Simulation summary

thallium monoiodide (TlI) (space group Cmcm, no. 63) by PBE -> average volume per atom 42.3 Å³/atom; vs experimental value: volume = 38.86 Å³/atom (diffraction)
Mg3ZnO4 (space group I4/mmm, no. 139), ε_biax = +1.2% in the (001) plane by rigid-ion Morse (force field) -> strain energy Es 2.630 meV/atom, average in-plane stress (σxx + σyy)/2 (tensile > 0) 3.616 GPa
AuGa2 (space group Fm-3m), +2.4% uniaxial strain along [001] by r2SCAN -> resistivity–mean free path product in the basal plane 10.95 10⁻¹⁶ Ω m², product of resistivity and electron mean free path along the c direction 9.486 10⁻¹⁶ Ω m², strain energy Es 0.121 meV/atom, σ (uniaxial, tension positive) 0.348 GPa
β-carborundum, ε_biax = +1% in the (110) plane by PBEsol -> hole effective mass mh* harmonically averaged over directions 0.493 mₑ, isotropic shear modulus μ (Hill approximation) 183.8 GPa, VRH Young's modulus 425.7 GPa, strain energy Es 3.402 meV/atom, average in-plane stress (σxx + σyy)/2 (tensile > 0) 5.449 GPa; vs experimental value: unstrained SiC (3C, F-43m): hole mass = 0.45 m_e; unstrained SiC (F-43m): Young's modulus = 450 GPa (polycrystal, CVD, average of commercial grades); unstrained SiC (β, cubic, F-43m): shear modulus = 168.3 GPa
Ni2GeSi (space group Pmm2, no. 25) by MACE-MPA-0 (machine-learned potential) (remark: doubtful) -> isotropic shear modulus μ (Hill approximation) 54.73 GPa, VRH Young's modulus 147.1 GPa, C11 169.9 GPa, C12 145.2 GPa, C13 112.1 GPa, C33 384.6 GPa
TiMo2Pt (space group P4_2/mmc, no. 131) by PBEsol -> formation energy per atom -0.34 eV/atom
Li8Se3S (space group Pm-3m) by HSE06+D3(BJ) -> calculated Eg 3.85 eV
zinc-blende ZnS (space group F-43m, no. 216), uniaxially strained by +2% along [110], zero transverse strain by PBE+D4+U -> calculated Eg 2.48 eV; vs experimental value: unstrained ZnS (cubic, F-43m): band gap = 3.8 eV (single crystal)
B2 MgTl (space group Pm-3m, no. 221) by LDA -> DOS within ~0.4 eV of EF 0.373 states/eV per atom
AuCu3-type YIn3 by r²SCAN+rVV10 (remark: doubtful: it includes the strain energy of another functional's geometry) -> formation energy per atom -0.55 eV/atom
VZrTi2N2 (space group Amm2, no. 38) by PET-OMAD-S (machine-learned potential) -> compression modulus 208 GPa
Ni2C (space group I4/mcm, no. 140) by LDA (VWN) (remark: doubtful) -> DOS within ~0.2 eV of EF 0.382 states/eV per atom
KF (space group Fm-3m) by PBEsol -> ν (Hill average) 0.274, longitudinal sound velocity vl (polycrystalline) 4.761 km s⁻¹, polycrystalline shear wave velocity 2.659 km s⁻¹, θD from elastic constants 333.2 K; vs experimental value: Poisson's ratio = 0.283 (rock salt, 300 K, Hill average of single-crystal constants, ultrasonic pulse), longitudinal speed of sound = 4.63 km/s (rock salt, 300 K, Hill average of single-crystal constants, ultrasonic pulse), transverse speed of sound = 2.55 km/s (rock salt, polycrystal), Debye temperature = 335 K
SnHfO4 (space group Cmmm, no. 65) by PBE -> hole effective mass mh* harmonically averaged over directions 1.705 mₑ
ZrMoN2 (space group P-6m2) by PBEsol -> unit-cell parameter a 2.977 Å, lattice constant c 5.574 Å, mass per unit volume 8.351 g/cm³, mean distance to the closest neighbouring atom 2.177 Å
CaGaSiH (space group P3m1, no. 156) by PBEsol -> C44 41.05 GPa, ν (Hill average) 0.195, longitudinal sound velocity vl (polycrystalline) 5.849 km s⁻¹, polycrystalline shear wave velocity 3.602 km s⁻¹, θD from elastic constants 464.8 K